DFT results

compound	method	formation energy per atom [eV atom⁻¹]	experiment
orthorhombic perovskite strontium plumbate	optB88-vdW	-1.97	formation enthalpy -949.4 kJ/mol, or -1.968 eV/atom (powder, 298.15 K, isoperibol solution calorimetry in 6M HCl)